- LiBr (P42/mnm): PBEsol ε(0) 4.7 [measured: LiBr (Fm-3m): static permittivity = 13.25 (tabulated)]